Computed values

Formula  Space group  Theory  Volume [Å³ per atom]  experiment
scandium(III) phosphate  #63  r²SCAN  11.8  ScPO4 (I41/amd): volume 10.43 Å³/atom (diffraction)